Calculated properties

DFT-PBEsol gives As4 Ga1 In4 P1 (space group Imm2, orthorhombic) (remark: without LO-TO splitting) a maximum zone-center phonon frequency (no LO-TO splitting) of 311 cm^-1.
PET-MAD-S 1.6+D3(BJ) (machine-learned potential) gives In1 Sb1 Se1 Te2 (space group C2/m, monoclinic) (remark: without LO-TO splitting) a maximum zone-center phonon frequency (no LO-TO splitting) of 188 cm^-1.
HSE06+D3 predicts that hexagonal close-packed argon (under 2 GPa) (remark: doubtful: two programs disagree under rVV10; without LO-TO splitting) has a maximum zone-center phonon frequency (no LO-TO splitting) of 116 cm^-1.
DFT-PBEsol predicts that rock-salt CaO (space group Fm-3m) (at 12 GPa) (remark: without LO-TO splitting) has a maximum zone-center phonon frequency (no LO-TO splitting) of 338 cm^-1. Experiment gives CaO (Fm-3m) at ambient pressure a highest zone-centre phonon of 295 cm⁻¹ (infrared dielectric response).
HISS predicts that Mg1 Pb4 S5 (space group R-3m, rhombohedral) (remark: without LO-TO splitting) has a maximum zone-center phonon frequency (no LO-TO splitting) of 296 cm^-1.
DFT-PBEsol predicts that Al2 Mo1 W1 (space group P4mm, tetragonal) (remark: without LO-TO splitting) has a maximum zone-center phonon frequency (no LO-TO splitting) of 363 cm^-1.
DFT-r2SCAN predicts that Ga2 Ru1 (space group I4/mmm, tetragonal) (remark: without LO-TO splitting) has a maximum zone-center phonon frequency (no LO-TO splitting) of 254 cm^-1.
SevenNet-l3i5 (machine-learned potential) gives C4 Hf2 Si1 Ti1 (space group P3m1, trigonal) (remark: without LO-TO splitting) a maximum zone-center phonon frequency (no LO-TO splitting) of 794 cm^-1.
SevenNet-0 (machine-learned potential) gives Hf2 N4 Ti1 V1 (space group Pmm2, orthorhombic) (remark: without LO-TO splitting) a maximum zone-center phonon frequency (no LO-TO splitting) of 497 cm^-1.
DFT-PBEsol gives Ag2 Cd1 Ge1 Se2 Te2 (space group C2, monoclinic) (under biaxial strain of -1.5% in the (100) plane) (remark: without LO-TO splitting) a maximum zone-center phonon frequency (no LO-TO splitting) of 253 cm^-1.
DFT (LDA) gives Al3P2As (space group P3m1) (remark: without LO-TO splitting) a maximum zone-center phonon frequency (no LO-TO splitting) of 440 cm^-1.
MACE-MPA-0 (machine-learned potential) gives TaZrMo4 (space group F-43m) (on the lattice of HfZrMo4) (remark: without LO-TO splitting) a maximum zone-center phonon frequency (no LO-TO splitting) of 207 cm^-1.
DFT-r2SCAN predicts that Ba2 Mn1 O6 Zr1 (space group Fm-3m, cubic) (remark: not the ground state; without LO-TO splitting) has a maximum zone-center phonon frequency (no LO-TO splitting) of 749 cm^-1.
DFT-PBEsol gives Cd3 Hg1 S2 Se2 (space group R3m, rhombohedral) (remark: without LO-TO splitting) a maximum zone-center phonon frequency (no LO-TO splitting) of 277 cm^-1.
GFN1-xTB (tight binding) predicts that Al1 In5 N6 (space group R3, rhombohedral) (remark: without LO-TO splitting) has a maximum zone-center phonon frequency (no LO-TO splitting) of 467 cm^-1.
DFT-r2SCAN gives Pb3 S2 Se1 (space group I4/mmm, tetragonal) (under 2 GPa) (remark: without LO-TO splitting) a maximum zone-center phonon frequency (no LO-TO splitting) of 193 cm^-1.
PET-OMat-S (machine-learned potential) predicts that Ag2 Se1 Te2 Ti1 (space group Cmc2_1, orthorhombic) (fixed Ag2SnSeTe2 cell) (remark: without LO-TO splitting) has a maximum zone-center phonon frequency (no LO-TO splitting) of 275 cm^-1.
SevenNet-l3i5+D3(BJ) (machine-learned potential) gives Cl1 O3 Sc1 Sr2 (space group P4/nmm, tetragonal) (remark: without LO-TO splitting) a maximum zone-center phonon frequency (no LO-TO splitting) of 652 cm^-1.
PET-OMAD-S (machine-learned potential) gives Al1 Ga1 Ti1 (space group P-6m2, hexagonal) (remark: without LO-TO splitting) a maximum zone-center phonon frequency (no LO-TO splitting) of 355 cm^-1.
rVV10 gives S3 Sb4 Se1 Te2 (space group R3m, rhombohedral) ([11-20], [1-100] shear strain component = +5.4%) (remark: without LO-TO splitting) a maximum zone-center phonon frequency (no LO-TO splitting) of 245 cm^-1.
BLYP predicts that LiScNiSi (space group F-43m) (+1.2% biaxial strain in the (001) plane) (remark: doubtful: the differences between the cells may be largely numerical noise or rounding; without LO-TO splitting) has a maximum zone-center phonon frequency (no LO-TO splitting) of 420 cm^-1.
DFT-HSE06 gives SnSiC (space group Imm2) (on the lattice of GeSiC) (remark: without LO-TO splitting) a maximum zone-center phonon frequency (no LO-TO splitting) of 776 cm^-1.
DFT-PBEsol gives Al2 As3 Ga4 P3 (space group P-4m2, tetragonal) (uniaxial [100] strain of +3%) (remark: without LO-TO splitting) a maximum zone-center phonon frequency (no LO-TO splitting) of 420 cm^-1.
DFT-PBEsol predicts that NiIr7 (space group Fm-3m) (remark: without LO-TO splitting) has a maximum zone-center phonon frequency (no LO-TO splitting) of 218 cm^-1.
DFT-PBEsol predicts that Y3ZnAl3Si2 (space group P-62m) (remark: without LO-TO splitting) has a maximum zone-center phonon frequency (no LO-TO splitting) of 294 cm^-1.
SevenNet-l3i5 (machine-learned potential) predicts that N6 Pb3 W2 (space group I4/mmm, tetragonal) (remark: without LO-TO splitting) has a maximum zone-center phonon frequency (no LO-TO splitting) of 742 cm^-1.
DFT-r2SCAN gives Al5As2Sb3 (space group R-3m) (remark: without LO-TO splitting) a maximum zone-center phonon frequency (no LO-TO splitting) of 292 cm^-1.
PET-OMAD-S+D3(BJ) (machine-learned potential) gives Au3 Cs1 P2 Rb2 (space group R-3m, rhombohedral) (remark: without LO-TO splitting) a maximum zone-center phonon frequency (no LO-TO splitting) of 352 cm^-1.
DFT-r2SCAN predicts that HfO2 (space group P42/nmc) (+3% uniaxial strain along [001]) (remark: without LO-TO splitting) has a maximum zone-center phonon frequency (no LO-TO splitting) of 690 cm^-1. Experiment gives unstrained HfO2 (P21/c) a highest zone-centre phonon of 773 cm⁻¹ (Raman scattering).
DFT (LDA) predicts that La2 Mg1 O6 Sn1 (space group R-3, rhombohedral) (remark: without LO-TO splitting) has a maximum zone-center phonon frequency (no LO-TO splitting) of 688 cm^-1. Experimentally, La2 Mg1 O6 Sn1 (P21/c) has a highest zone-centre phonon of 668.6 cm⁻¹ (powder, Raman).
EAM (force field) gives Al1 Cu5 (space group Cmmm, orthorhombic) (fixed Ni5Al cell) (remark: without LO-TO splitting) a maximum zone-center phonon frequency (no LO-TO splitting) of 339 cm^-1.
optPBE-vdW predicts that Mn2CdSi (space group P4/mmm) (remark: without LO-TO splitting) has a maximum zone-center phonon frequency (no LO-TO splitting) of 340 cm^-1.